Computed values

According to MS2, TeN2 (space group Fd-3m) has a computed VBM–CBM gap of 0.00 eV. According to PET-OMat-S (machine-learned potential), Pt2Ta (space group I4/mmm) (remark: without LO-TO splitting) has a highest optical phonon frequency at Γ of 171 cm^-1. At the SevenNet-l3i5 (machine-learned potential) level, Al7P6Sb (space group R3m) shows a lowest zone-centre optic mode frequency (negative when imaginary) of 42.66 cm^-1. At the PET-OMAD-S+D3(BJ) (machine-learned potential) level, GeTiO4 (space group Cmmm) (in the GeSiO4 lattice) (remark: without LO-TO splitting) shows a highest optical phonon frequency at Γ of 1001 cm^-1. At the LDA level, Nb2HfSi2C5 (space group R3m) (remark: doubtful: it includes the strain energy of another functional's geometry) shows an E_form of 0.09 eV per atom. According to HSE06, Zn6MgO7 (space group R3m) has a computed minimum direct band gap of 2.596 eV. At the PBEsol level, NaTlCdTe2 (space group C2/m) shows a lowest zone-centre optic mode frequency (negative when imaginary) of 21.78 cm^-1. According to HSE06, silver metagermanate (space group P2_12_12_1) has a computed VBM–CBM gap of 1.49 eV. Experimentally, Ag2GeO3 (phase not stated) has a band gap of 1.8 eV. According to PBEsol, Bi3AgO6 (space group P2/m) (remark: without LO-TO splitting) has a highest optical phonon frequency at Γ of 572 cm^-1. At the PBEsol level, Ca4Fe (space group Pm-3m) shows an E_form of 0.33 eV per atom. According to HISS, WHfSi2 (space group Imm2) has a computed VBM–CBM gap of 0.00 eV. At the r2SCAN level, RuIrLa4Ca4 (space group I4/mmm) ((001) biaxial strain, ε = -0.5%) shows a strain perpendicular to the (001) plane of 0.370 %. At the DD-r2SCANH level, zirconia (space group P4_2/nmc) ((100) biaxial strain, ε = +2%) shows a computed VBM–CBM gap of 6.18 eV. Experimentally, unstrained ZrO2 (tetragonal, P42/nmc) has a band gap of 5.8 eV. According to PET-MAD-S 1.6+D3(BJ) (machine-learned potential), trigonal selenium has an average volume per atom of 27.5 Å^3/atom. In the lab, it shows a volume of 27.10 Å³/atom (diffraction). According to PBEsol, Ga2SSe2 (space group Imm2) ((001) biaxial strain, ε = +1%) has a computed minimum direct band gap of 1.258 eV. According to DD-RSH-CAM, Cs2BaSn2Te4 (space group C2/m) has a computed minimum direct band gap of 1.402 eV.